Calculated properties

| Crystal | Space group | System | Theory | Remark | Calculated E<sub>g</sub>^dir [eV] | experiment |
|---|---|---|---|---|---|---|
| fluorite-type MgF2 | Fm-3m | - | DFT (PBEsol) | - | 6.909 | MgF2 (P42/mnm): optical gap = 11.8 eV (single crystal, approximate one-photon absorption edge) |
| rhombohedral Sc<sub>4</sub>InN<sub>5</sub> | R-3m | -0.75% uniaxial strain along [11-20] | LAK | - | 1.944 | - |
| BaSrZr2O6 | Pmm2 | - | vdW-DF-cx | - | 3.471 | - |
| wurtzite AlP | - | +3% uniaxial strain along [1-100] | DFT (PBEsol) | - | 1.974 | unstrained AlP (F-43m): smallest direct gap = 3.56 eV (300 K) |
| rock-salt NaF | - | - | GLLB-SC | - | 12.52 | band gap = 12.0 eV (NaCl structure, approximate value) |
| Cd5S4Se | R3m | - | DFT (LDA) | - | 0.530 | - |
| rock-salt CaTe | Fm-3m | - | DFT (PBEsol) | - | 2.569 | - |
| orthorhombic Al<sub>4</sub>PAs<sub>3</sub> | Pmm2 | +2% biaxial strain in the (001) plane | PBE+D3(BJ) | - | 1.249 | - |
| rhombohedral Al<sub>2</sub>CS | R3m | - | GW (G0W0 from PBEsol) | - | 2.682 | - |
| h-BN | - | - | GFN1-xTB (tight binding) | - | 3.349 | BN (hexagonal (h-BN), P63/mmc): smallest direct gap = 6.45 eV (film, doped, 300 K, photocurrent excitation spectroscopy) |
| orthorhombic BaSrTiSnO<sub>6</sub> | Pmm2 | - | RPBE | - | 3.325 | - |
| orthorhombic MgZrO<sub>3</sub> | Pnma | - | DFT (PBE) | - | 4.087 | - |
| cubic perovskite PbZrO<sub>3</sub> | - | started as Pm-3m | HSE06@PBE | - | 3.498 | - |
| CaZrO3 | P4mm | - | HSE06@PBE | - | 5.669 | - |
| trigonal InGa<sub>2</sub>PAs<sub>2</sub> | P3m1 | - | mBJ | - | 0.761 | - |
| trigonal Sc<sub>2</sub>AlN<sub>3</sub> | P-3m1 | - | hybrid DFT (HSE06) | - | 3.027 | - |
| monoclinic Ag<sub>2</sub>In<sub>2</sub>SSe<sub>3</sub> | C2 | -0.75% uniaxial strain along [100] | DFT (PBE) | doubtful: the gap is so narrow that the bands may be crossed or inverted | 0.116 | - |
| Al2AsSb | P3m1 | -3% biaxial strain in the (0001) plane | B3PW91 | - | 1.523 | - |
| gamma-GaSe | R3m | +1.5% biaxial strain in the (0001) plane | HSE06@PBE | doubtful: the step to a band edge, which was taken from another method's bands, may not hold here | 0.919 | unstrained GaSe (R3m): band gap = 2.0 eV |
| hexagonal HgCd<sub>2</sub>S<sub>3</sub> | P6<sub>3</sub>mc | on the lattice of HgZn2S3 | PBE0@PBE | - | 2.294 | - |
| orthorhombic ZnPdO<sub>2</sub> | Pmna | +2% biaxial strain in the (010) plane | DFT (r2SCAN) | - | 1.440 | - |
| Ga4TeSe2S | P3m1 | -0.5% uniaxial strain along [11-20] | PBE0@PBE | - | 1.670 | - |
| cubic perovskite KMgF<sub>3</sub> | - | - | DFT (PBEsol) | - | 7.442 | - |
| zinc-blende GaSb | - | - | r²SCAN+rVV10 | - | 0.472 | band gap = 0.67 eV (zincblende, 300 K) |